{"formula": "Zn2Cd2SeTe3", "sg": "Pmm2, #25", "xc": "DFT-PBE", "lattice constant a [Å]": 4.449, "lattice constant b [Å]": 8.858, "lattice constant c [Å]": 6.319}
{"formula": "GeBiSbSe4", "sg": "R3m, #160", "case": "atomically thin sheet, 2-layer stack", "xc": "DFT (LDA)", "remark": "doubtful", "work function [eV]": 4.7}
{"formula": "Mn3CdZn2Te6", "sg": "P312, #149", "xc": "SevenNet-l3i5 (machine-learned potential)", "remark": "not the ground state", "shear modulus (Hill average) [GPa]": 10.12, "Young's modulus (Hill average) [GPa]": 28.26, "elastic constant C11 [GPa]": 64.84, "elastic constant C12 [GPa]": 42.32, "elastic constant C13 [GPa]": 34.62, "elastic constant C33 [GPa]": 60.60}
{"formula": "GaInN2", "sg": "Pmn21, #31", "case": "(100) face, film 10.2 angstroms in thickness", "xc": "PBE+D3(BJ)", "computed band gap [eV]": 0.8, "experimental value": "In0.5Ga0.5N (alloy, wurtzite, P63mc): band gap = 1.75 eV (film, 295 K, optical absorption)"}
{"formula": "Rh4NiY", "sg": "Cmmm, #65", "xc": "SevenNet-l3i5 (machine-learned potential)", "formation energy [eV/atom]": -0.3}
{"formula": "HfGeO4", "sg": "I41/a", "case": "neutral Hf-on-Ge antisite, 24-atom cell", "xc": "DFT-PBE", "mean outward shift of the defect site's first shell of neighbours [Å]": 0.176, "largest shift of a host atom [Å]": 0.180}
{"formula": "AlB2-type ZrB2", "sg": "P6/mmm", "case": "(11-20) surface, 6.3 Å film", "xc": "DFT (LDA)", "density of states within about 0.2 eV of the Fermi level [states/eV per atom]": 0.407}
{"formula": "Al3PAs2", "sg": "Imm2, #44", "case": "substitutional carbon on the phosphorus site, substituted fraction x = 1/5", "xc": "RPBE+D3", "remark": "doubtful: it includes the strain energy of another functional's geometry", "substitution energy [eV]": 2.2}
{"formula": "PbSrF4", "sg": "R-3m, #166", "xc": "DFT-PBE", "formation energy [eV/atom]": -3.2}
{"formula": "In3As2Sb", "sg": "P3m1", "case": "(11-20) surface, 6.6 Å film", "xc": "DFT-PBE", "remark": "doubtful: it includes the strain energy of another functional's geometry", "surface energy [J/m2]": 0.4}
{"formula": "SiGe7", "sg": "P-43m, #215", "xc": "DFT-PBEsol", "density [g/cm³]": 4.967, "mean distance to the nearest neighbour [Å]": 2.428, "lattice constant a [Å]": 5.640, "mean distance from Si to its 4 nearest neighbours [Å]": 2.413, "mean distance from Ge to its 4 nearest neighbours [Å]": 2.446}
{"formula": "Ti3Sb", "sg": "Pm-3n, #223", "xc": "DFT-PBE", "lattice constant a [Å]": 5.221, "experimental value": "a = 5.22 Å (A15)"}
{"formula": "AlGaO3", "sg": "R32, #155", "case": "substitutional nitrogen on the oxygen site (site 2 of 2), 4.17% N-doped", "xc": "DFT-PBE", "net spin moment of the cell [μB]": 1, "largest spin moment on one atom [μB]": 0.544}
{"formula": "L12 Ni3Fe", "sg": "Pm-3m", "xc": "DFT (LDA)", "density of states within about 0.4 eV of the Fermi level [states/eV per atom]": 0.981, "spin polarisation near the Fermi level [%]": -55.51, "largest spin moment on one atom [μB]": 2.813, "experimental value": "ordered moment = 3.1 μB (single crystal, for Fe, 300 K, atomically ordered, neutron scattering)"}
{"formula": "wurtzite CdS", "sg": "P63mc", "case": "(11-20) surface, 4.2 Å film", "xc": "DFT (r2SCAN)", "surface energy [J/m2]": 0.4}
{"formula": "ilmenite SnZnO3", "case": "(0001) face, film 19.1 angstroms in thickness", "xc": "PBEsol+D3(BJ)", "computed band gap [eV]": 1.5, "experimental value": "bulk SnZnO3 (R-3): band gap = 3.7 eV (powder, optical absorption)"}